Computed values

[DFT-r2SCAN] scheelite-type yttrium orthovanadate (space group #88), [001] axis strained uniaxially by +1%: static εr = 15.6 [observed: unstrained YVO4 (I41/amd): static permittivity = 9.9 (polycrystal, microwave dielectric measurement)]
[DFT-PBEsol] AgInC4N4 (space group #215): static εr = 3.1
[DFT-r2SCAN] ordered Cs1.5Rb0.5PdTeSe (space group #1) (remark: doubtful: the k-mesh, or the interpolation on it, may be too coarse): static εr = 9.8
[DFT-r2SCAN] LaNbO4 (space group I41/a), +1.5% uniaxial strain along [001]: static εr = 16.7 [observed: unstrained LaNbO4 (C2/c): static permittivity = 20 (ceramic, microwave frequency)]
[DFT-PBEsol] calcium thioaluminate (CaAl2S4) (space group #66): static εr = 10.2
[DFT-r2SCAN] lithium chloride (LiCl) (space group #194): static εr = 20.5 [observed: LiCl (Fm-3m): static permittivity = 11.95 (tabulated)]
[DFT-PBEsol] BaBi2O6 (space group P-31m): static εr = 12.4
[DFT-r2SCAN] ordered KNa0.5Li0.5S0.5Se0.5 (space group #25), +1% (100) biaxial strain: static εr = 10.8
[DFT-r2SCAN] Al2Se5 (space group #87), +2% [100] uniaxial strain, lateral dimensions fixed: static εr = 24.9
[DFT-PBEsol] CdZn5SSe5 (space group #8) (remark: doubtful): static εr = 10.1
[DFT-PBEsol] ordered Ga0.8Al0.2As (space group #160) (remark: doubtful): static εr = 15.1
[DFT-r2SCAN] Cs2NaRhF6 (space group #225), +4.5% (001) biaxial strain: static εr = 10.5
[DFT (LDA)] rock-salt BaO (space group Fm-3m), at 8 GPa: static εr = 53.9 [observed: BaO (rocksalt, Fm-3m) at ambient pressure: static permittivity = 34]
[DFT-PBEsol] Na2LaScSeS3 (space group #6), -1% (010) biaxial strain: static εr = 17.4
[r²SCAN+D4] Na3TeF (space group #221), [111] axis strained uniaxially by +3.6%: static εr = 10.0
[DFT-r2SCAN] ordered Mg0.25Zn0.25Cd0.5Te (space group #38): static εr = 9.9